{"compound": "GaAtBr", "space_group": "No. 1", "method": "r²SCAN+rVV10 shifted to the HSE06 gap", "refractive index in the long-wavelength limit": 2.20, "ε_∞": 4.83, "refractive index at a wavelength of 589 nm": 2.39, "optical anisotropy Δn in the long-wavelength limit": 0.162, "birefringence at a wavelength of 589 nm": 0.210, "direct absorption onset at α = 1 μm⁻¹ [eV]": 2.49}
{"compound": "K3MnH6", "space_group": "Fm-3m", "method": "r²SCAN shifted to the HSE06 gap", "refractive index in the long-wavelength limit": 1.68, "ε_∞": 2.84, "refractive index at a wavelength of 589 nm": 1.72, "direct absorption onset at α = 1 μm⁻¹ [eV]": 4.82, "calculated absorption onset energy minus bandgap [eV]": 2.22, "direct absorption onset at α = 10 μm⁻¹ [eV]": 5.96}
{"compound": "Rb3LaEr2Te6", "space_group": "No. 12", "method": "r²SCAN+rVV10 shifted to the HSE06 gap", "refractive index in the long-wavelength limit": 2.45, "ε_∞": 5.98, "refractive index at a wavelength of 589 nm": 2.72, "optical anisotropy Δn in the long-wavelength limit": 0.147, "birefringence at a wavelength of 589 nm": 0.257, "direct absorption onset at α = 1 μm⁻¹ [eV]": 2.83}
{"compound": "RbLuGeS3", "space_group": "No. 11", "method": "r²SCAN+rVV10 shifted to the HSE06 gap", "refractive index in the long-wavelength limit": 2.46, "ε_∞": 6.08, "refractive index at a wavelength of 589 nm": 2.76, "optical anisotropy Δn in the long-wavelength limit": 0.445, "birefringence at a wavelength of 589 nm": 0.881, "direct absorption onset at α = 1 μm⁻¹ [eV]": 1.88}
{"compound": "RbW3Cl9", "space_group": "P-3", "method": "r²SCAN+U shifted to the HSE06 gap", "refractive index in the long-wavelength limit": 2.19, "ε_∞": 4.81, "refractive index at a wavelength of 589 nm": 2.46, "optical anisotropy Δn in the long-wavelength limit": 0.056, "birefringence at a wavelength of 589 nm": 0.317, "direct absorption onset at α = 1 μm⁻¹ [eV]": 1.55}
{"compound": "NiMnTi2O6", "space_group": "No. 146", "method": "r²SCAN+U shifted to the HSE06 gap", "refractive index in the long-wavelength limit": 2.26, "ε_∞": 5.10, "refractive index at a wavelength of 589 nm": 2.36, "optical anisotropy Δn in the long-wavelength limit": 0.121, "birefringence at a wavelength of 589 nm": 0.135, "Abbe number V_d": 16}
{"compound": "KNa2BO3", "space_group": "No. 59", "method": "r²SCAN shifted to the HSE06 gap", "refractive index in the long-wavelength limit": 1.54, "ε_∞": 2.38, "refractive index at a wavelength of 589 nm": 1.56, "optical anisotropy Δn in the long-wavelength limit": 0.048, "birefringence at a wavelength of 589 nm": 0.052, "Abbe number V_d": 55}
{"compound": "lanthanum orthoferrite (LaFeO3)", "method": "r²SCAN+U shifted to the HSE06 gap", "refractive index in the long-wavelength limit": 2.24, "ε_∞": 5.01, "refractive index at a wavelength of 589 nm": 2.32, "optical anisotropy Δn in the long-wavelength limit": 0.028, "birefringence at a wavelength of 589 nm": 0.030, "Abbe number V_d": 20}
{"compound": "K4As2Se5", "space_group": "P21/c", "method": "r²SCAN+rVV10 shifted to the HSE06 gap", "refractive index in the long-wavelength limit": 2.27, "ε_∞": 5.17, "refractive index at a wavelength of 589 nm": 3.01, "optical anisotropy Δn in the long-wavelength limit": 0.100, "birefringence at a wavelength of 589 nm": 1.106, "direct absorption onset at α = 1 μm⁻¹ [eV]": 2.08}
{"compound": "LiMn2F6", "space_group": "C2", "method": "r²SCAN+U shifted to the HSE06 gap", "refractive index in the long-wavelength limit": 1.55, "ε_∞": 2.39, "refractive index at a wavelength of 589 nm": 1.61, "optical anisotropy Δn in the long-wavelength limit": 0.181, "birefringence at a wavelength of 589 nm": 0.305, "direct absorption onset at α = 1 μm⁻¹ [eV]": 2.69}
{"compound": "K3TmNb2O8", "space_group": "No. 164", "method": "r²SCAN shifted to the HSE06 gap", "refractive index in the long-wavelength limit": 1.78, "ε_∞": 3.17, "refractive index at a wavelength of 589 nm": 1.81, "optical anisotropy Δn in the long-wavelength limit": 0.074, "birefringence at a wavelength of 589 nm": 0.078, "Abbe number V_d": 40}
{"compound": "TlAg3ZrTe4", "space_group": "No. 215", "method": "r²SCAN+rVV10 shifted to the HSE06 gap", "refractive index in the long-wavelength limit": 2.74, "ε_∞": 7.49, "refractive index at a wavelength of 589 nm": 3.13, "direct absorption onset at α = 1 μm⁻¹ [eV]": 2.61, "calculated absorption onset energy minus bandgap [eV]": 0.38, "direct absorption onset at α = 10 μm⁻¹ [eV]": 2.93}
{"compound": "Na2Ti(OH)6", "space_group": "No. 148", "method": "r²SCAN+rVV10 shifted to the HSE06 gap", "refractive index in the long-wavelength limit": 1.69, "ε_∞": 2.85, "refractive index at a wavelength of 589 nm": 1.72, "optical anisotropy Δn in the long-wavelength limit": 0.041, "birefringence at a wavelength of 589 nm": 0.039, "Abbe number V_d": 33}
{"compound": "Fr2AgCuF6", "space_group": "I4/mmm", "method": "r²SCAN shifted to the HSE06 gap", "refractive index in the long-wavelength limit": 2.13, "ε_∞": 4.54, "refractive index at a wavelength of 589 nm": 3.89, "optical anisotropy Δn in the long-wavelength limit": 0.291, "birefringence at a wavelength of 589 nm": 2.726, "direct absorption onset at α = 1 μm⁻¹ [eV]": 2.10}
{"compound": "C14H4N2O8Zn2", "space_group": "No. 136", "method": "r²SCAN+rVV10 shifted to the HSE06 gap", "refractive index in the long-wavelength limit": 1.57, "ε_∞": 2.46, "refractive index at a wavelength of 589 nm": 1.60, "optical anisotropy Δn in the long-wavelength limit": 0.221, "birefringence at a wavelength of 589 nm": 0.252, "Abbe number V_d": 21}
{"compound": "magnesium aluminate", "space_group": "No. 160", "method": "r²SCAN shifted to the HSE06 gap", "refractive index in the long-wavelength limit": 1.67, "ε_∞": 2.79, "refractive index at a wavelength of 589 nm": 1.68, "optical anisotropy Δn in the long-wavelength limit": 0.000, "birefringence at a wavelength of 589 nm": 0.000, "Abbe number V_d": 78, "observed": "MgAl2O4 (Fd-3m): electronic permittivity = 2.77 (300 K, infrared reflectance); MgAl2O4 (spinel, Fd-3m): refractive index = 1.719 (at 589 nm, artificial)"}